First-principles data

- Sc3BC3 (P4/mmm), (110) facet, film 4.7 angstroms in thickness: DFT (r2SCAN) (remark: doubtful: the gap is so narrow that the bands may be crossed or inverted) calculated band gap 0.1 eV
- K2ZrTaO6 (Fm-3m), neutral point defect Va_Zr, 40-atom supercell: DFT (PBEsol) density of states within about 0.4 eV of the Fermi level 0.770 states/eV per atom
- wolframite-type ScTaO4, point defect Y_Sc, 1/4 substitution: DFT (PBEsol) substitution energy -0.1 eV
- AgCuNiSn (Ama2), (010) facet, film 8.9 angstroms in thickness: hybrid DFT (HSE06) work function 4.4 eV
- Ni6Zn2Ge (P-62m): hybrid DFT (HSE06) (remark: doubtful: it includes the strain energy of another functional's geometry) formation energy -0.1 eV per atom
- Pd4Cu (Fmmm): BEEF-vdW density of states within about 0.4 eV of the Fermi level 1.527 states/eV per atom
- Nb3S4 (P6_3/m), point defect La_Nb, doped with 16.7% lanthanum: DFT (r2SCAN) lattice constant c 3.455 Å, change in volume per atom 13.41 %
- K2HgCl4 (C2/m), (001) facet, film 20.6 angstroms in thickness: DFT (LDA) (remark: doubtful: it includes the strain energy of another functional's geometry) surface energy 0.1 J/m²
- TaC (P-62m): DFT (r2SCAN) volume 12 Å³ per atom [measured: TaC (Fm-3m): volume = 11.04 Å³/atom (diffraction)]
- Sr2IrAuC (P4/mmm), point defect K_Sr, 1/12 substitution: r2SCAN+SOC (remark: doubtful: it includes the strain energy of another functional's geometry) substitution energy 1.7 eV
- Fe2CoNi5 (Cmmm): DFT (r2SCAN) mean distance from Fe to its 12 nearest neighbours 2.486 Å
- ordered K0.25Na1.75O (P3m1): optB86b-vdW (remark: doubtful: it includes the strain energy of another functional's geometry) formation energy -1.2 eV per atom